First-principles data

Calculations on AgPSe2 [R-3m, No. 166] with WC yield a mean density of states in a window of roughly ±0.2 eV centred on E_F of 0.200 states/eV per atom and a mean magnitude of the group velocity on the Fermi surface of 4.896 10⁵ m/s.
Calculations on MgBeCd2Te4 [P3m1] with PBEsol yield a hole effective mass (harmonic mean over directions) of 0.297 m₀, a G_VRH of 14.76 GPa, an E_Hill of 39.67 GPa, an elastic stiffness constant C11 of 59.55 GPa and an elastic stiffness constant C12 of 32.07 GPa.
With PBEsol, we obtain for the Sc-Pt-Ag-Al compound Sc2PtAgAl4 [Amm2, No. 38] a formation enthalpy of -0.7 eV atom⁻¹.
With r²SCAN, we obtain for the titanium tantalum carbide TiTa2C [Cmmm, No. 65] a formation enthalpy of -0.4 eV atom⁻¹.
Calculations on the silver bismuth gallium selenide Ag2BiGaSe4 [P-1, No. 2] (P-1 order) with r²SCAN yield a mass density of 6.314 g/cm³, a nearest-neighbor distance averaged over all atoms of 2.519 Å, a lattice parameter a of 7.665 Å, a b-axis lattice constant of 7.827 Å and a c of 8.284 Å.
With PBEsol, we obtain for Ag7Zr6F31 [R-3] (-1% uniaxial strain along [11-20]) a volume per atom of 12 Å³ per atom. Experiment gives unstrained Ag7Zr6F31 (R-3) a volume of 12.61 Å³/atom (diffraction).
Calculations on the Fe-Ru-Ag compound Fe2Ru9Ag [P4/mmm, No. 123] with r²SCAN (remark: doubtful) yield a volume per atom of 14 Å³ per atom.
With WC, we obtain for the Ti-Ni-Pb compound TiNi6Pb [P4/mmm, No. 123] a formation enthalpy of -0.2 eV atom⁻¹.
Calculations on the titanium tantalum silicide TiTa2Si2 [P4/mbm, No. 127] with r²SCAN yield a mean density of states in a window of roughly ±0.2 eV centred on E_F of 0.250 states/eV per atom.
Calculations on L12 Fe3Ga [Pm-3m] (-1.5% uniaxial strain along [111]) with WC yield a net magnetic moment μ of 1.7 μ_B/atom.
Calculations on Ag2CdSiSTe3 [Cm, No. 8] (Cm order with 67% unlike pairs) with CAM-B3LYP yield a computed band gap E_g of 3.7 eV.
With PET-MAD-S 1.6 (machine-learned potential), we obtain for InGa3Sb2As2 [P3m1, No. 156] (+3.6% uniaxial strain along [1-100]) an E_strained − E_unstrained of 8.179 meV per atom and a tension-positive uniaxial stress of 2.661 GPa.
With r²SCAN, we obtain for Fe3AlSiGe [P4mm] a volume per atom of 11 Å³ per atom.
Calculations on Cd3SbCl3 [Pm-3m, No. 221] with PBEsol (remark: without LO-TO splitting) yield an ω_max(Γ) of 178 cm-1.
With PBEsol, we obtain for Ir2Co5 [R-3m] (+1.5% biaxial strain in the (0001) plane) a mean density of states in a window of roughly ±0.2 eV centred on E_F of 1.365 states/eV per atom, an electron spin polarization in an energy window around E_F of -28.44 %, a maximum atom-resolved spin moment of 1.735 μ_B, an E_strained − E_unstrained of 9.368 meV per atom and an average in-plane stress (tensile positive) of 8.372 GPa.
Calculations on the Ta-Mo-Pt compound Ta2MoPt [P4/mmm, No. 123] with RPA@r2SCAN yield a formation enthalpy of -0.4 eV atom⁻¹.
With HSE06+D3, we obtain for CI3F3Si [C2/m, No. 12] (at 1.5 GPa) a computed band gap E_g of 3.7 eV.
With HSE06, we obtain for the rubidium copper tungsten oxide RbCuWO4 [I-4, No. 82] (-1.5% biaxial strain in the (001) plane) a volume per atom of 19 Å³ per atom.
With LAK, we obtain for the Ta-Pt-Ga compound TaPt6Ga [P4/mmm, No. 123] a computed band gap E_g of 0.0 eV.
With PET-OMat-S (machine-learned potential), we obtain for Mg4SnS2Se3 [R-3m] a lowest zone-center optical phonon frequency (negative if imaginary) of 51.96 cm-1.
With PET-MAD-S 1.6 (machine-learned potential), we obtain for the Sr-Mg-Pd-Cd compound SrMgPd2Cd [I-4m2, No. 119] a lowest zone-center optical phonon frequency (negative if imaginary) of 87.16 cm-1.
With MACE-MPA-0 (machine-learned potential), we obtain for SrAl2P2 [P63/mmc] a lowest zone-center optical phonon frequency (negative if imaginary) of 59.30 cm-1.
With r²SCAN, we obtain for Mo2CrRuN4 [P3m1] a computed band gap E_g of 0.0 eV.
With HSE06, we obtain for the Rh-Ni-Pt-Al compound RhNiPt2Al4 [Imm2, No. 44] (remark: doubtful: it includes the strain energy of another functional's geometry) a formation enthalpy of -1.0 eV atom⁻¹.